Formula, Symmetry, Case, Method, Remark, Result, measured
magnesium zinc sulfide (MgZn2S3), "R3m, #160", "(11-20) slab, 3.8 Å film", HSEsol, -, calculated smallest direct gap 4.362 eV, -
HfSiC2, "Cm, #8", "gallium substitutional on silicon (GaSi) (site 1 of 4), 1 in 12", PET-OMAD-S (machine-learned potential), -, substitutional energy 1.44 eV, -
Al4As3P, "P-43m, #215", -, MACE-MPA-0+D3(BJ) (machine-learned potential), -, mean atomic volume 22.1 Å³ per atom, -
magnesium cadmium selenide (MgCdSe2), "P3m1, #156", "phosphorus substitutional on selenium (PSe) (next to 1 Cd and 3 Mg), 25% P", PBE+D3(BJ), -, calculated largest gap near EF 0.907 eV; calculated energy separation between the highest filled and lowest empty states 0.000 eV, -
YSc2N3, P-3m1, -, DFT-LDA, -, mean density of states in a window of roughly ±0.2 eV centred on EF 0.034 states/eV per atom, -
indium gallium arsenide (InGa5As6), "Pmm2, #25", "silicon substitutional on gallium (SiGa) (site 1 of 3), 1 in 10", DFT (PBEsol), -, unit-cell edge length a 4.083 Å; lattice parameter b 12.29 Å; cell length c 5.715 Å; average distance from the dopant site to its 4 nearest neighbors 2.417 Å; per-atom volume change ΔV/V0 0.424 %, -
Ge9Sn, "R3m, #160", "neutral germanium vacancy (VGe) (site 5 of 9), 30-atom cell, Sn-rich", PET-OMAD-S (machine-learned potential), -, formation energy 2.33 eV, -
thorite (ThSiO4), -, -, MACE-MPA-0 (machine-learned potential), -, mean atomic volume 13.8 Å³ per atom, volume = 13.45 Å³/atom (diffraction)
indium gallium aluminum arsenide (In3Ga2AlAs6), "P3m1, #156", "neutral gallium interstitial (Ga_i), 36-atom cell, from the pure elements", DFT (PBE), doubtful: it includes the strain energy of another functional's geometry, formation energy 2.38 eV, -
NbW2CN2, "Cm, #8", -, PET-OMAD-S (machine-learned potential), -, ΔHf -0.66 eV atom⁻¹, -
TiSiO4, Pmc21, "(010) surface, 15.3 Å film", DFT-LDA, -, calculated smallest direct gap 2.894 eV, -
Cd3Zn3Se3TeS2, "Cm, #8", -, DFT (PBEsol), -, calculated band gap 0.78 eV, -